Calculated properties

rigid-ion Morse (force field) run on Mg2ZnO3 (I4/mmm, #139), +1.6% biaxial strain in the (001) plane, other dimensions held finished: E_strained − E_unstrained = 5.731 meV/atom, average of the two in-plane principal stresses (tension taken as positive) = 5.817 GPa
DFT (PBE) run on GeSc2S2Te2 (I-4m2, #119) finished: calculated direct band gap = 0.478 eV
PET-MAD-S 1.6+D3(BJ) (machine-learned potential) run on Ga3Al2P4As (Cm), +2% uniaxial strain along [001] finished: V/N = 21 Å³/atom
DFT (PBE) run on Sn6C5Ge (Cm, #8) finished: DOS within ~0.4 eV of E_F = 0.083 states/eV per atom
HSE06 hybrid DFT run on AlTiO3 (P3m1, #156), at 4.5 GPa finished: calculated band gap = 0.0 eV
PBE0@PBE run on AlSb (F-43m), +1.5% biaxial strain in the (001) plane finished: calculated band gap = 2.2 eV [experiment: unstrained AlSb (F-43m): band gap 1.6 eV (300 K)]
WC run on ZrTi5 (P-6m2, #187), at 5 GPa finished: calculated band gap = 0.0 eV
DFT (PBEsol) run on Ru2CuAl6 (C2/m, #12), +1.5% shear strain between [010] and [100] (remark: doubtful) finished: shearing stress = 1.998 GPa
DFT-LDA run on ordered W0.5Mo0.5O3, ultrathin sheet, -1.5% biaxial strain in its plane (remark: doubtful) finished: conduction band minimum below the vacuum level = 7.7 eV
PBE+D3(BJ) run on VTaSe4 (P-6m2), no spin (remark: doubtful) finished: DOS within ~0.4 eV of E_F = 0.728 states/eV per atom
DFT (PBE) run on Cs2IrCl6 (Fm-3m, #225) finished: net spin moment = 0.1 μB/atom
r2SCAN meta-GGA run on KLuS2 (R-3m, #166), +3% biaxial strain in the (10-10) plane finished: lattice parameter a = 3.936 Å, c-axis lattice parameter = 22.57 Å, density = 4.479 g/cm^3, avg. NN distance r_NN = 2.832 Å, minimum first-shell coordination distance d_min of K = 3.234 Å, largest K–ligand distance in the first coordination shell = 3.253 Å [experiment: unstrained KLuS2 (R-3m): a = 3.949 Å (X-ray diffraction)]